Simulation summary

* NiAgAl2 (#123), Ni_Ag (q = 0) center, 32-atom cell: SOGGA DOS near EF (about ±0.4 eV) 0.304 states/eV per atom
* Ti2Ge (#140), (101)-oriented surface, 7.8 Å film: SCAN+rVV10 calculated band gap Eg 0.00 eV
* CsNa2H2F (#71), (010)-oriented surface, 4.6 Å film: HISS+SOC (remark: doubtful: it includes the strain energy of another functional's geometry) E_surf 0.20 J m-2
* TiMnO4 (#13), (001)-oriented surface, 9.7 Å film: DFT-r2SCAN (remark: not the ground state) E_surf 1.45 J m-2
* Ga2AlAsSb2 (#6), Sn_Ga center (site 3 of 4), 1 in 8: OFR2 (remark: doubtful: it includes the strain energy of another functional's geometry) ΔE_sub 0.98 eV
* Cr2RhN (#160), (11-20)-oriented surface, 5.4 Å film: r2SCAN+rVV10 (remark: doubtful) DOS near EF (about ±0.2 eV) 0.821 states/eV per atom
* Sr3Cr2O8 (#5): PET-OMat-S (machine-learned potential) volume per atom 14.4 Å3/atom [observed: Sr3Cr2O8 (R-3m): volume 13.89 Å³/atom (diffraction)]
* ordered InP0.5As0.5 (#156), V_In (q = 0) center, 36-atom cell, from the pure elements: DFT-HSE06 (remark: doubtful: it includes the strain energy of another functional's geometry) formation energy E_f 1.56 eV
* Sn4S4Se3Te (#8): DFT-r2SCAN lattice constant a 13.15 Å, lattice parameter b 7.703 Å, c 7.594 Å
* Ni4CuAl5 (P4/mmm), (110) surface, 8.2 Å film: DFT-PBEsol work function Φ 4.78 eV
* CaYCu2Ga4 (Amm2), (110) surface, 8.9 Å film: vdW-DF3-opt1 work function Φ 3.49 eV
* LaScO3 (#11), (001)-oriented surface, 6.4 Å film: DFT-PBEsol E_surf 0.63 J m-2
* ε-InSe, two-dimensional crystal, 1 layer: HSE06@PBE electron affinity (EA) 4.09 eV [observed: InSe (layered, R3m): electron affinity 4.45 eV (few layers)]
* ordered GeS0.25Se0.75 (#11): rVV10 (remark: without LO-TO splitting) highest Γ-point phonon frequency 271 1/cm
* Ca3MgPd8 (#1), V_Ca (q = 0) center (next to 3 Ca, 1 Mg and 12 Pd), 36-atom cell: DFT-PBEsol DOS near EF (about ±0.4 eV) 0.519 states/eV per atom
* Zr3CuAl3Si2 (#157), In_Al center, 1 in 9: N12 DOS near EF (about ±0.4 eV) 0.423 states/eV per atom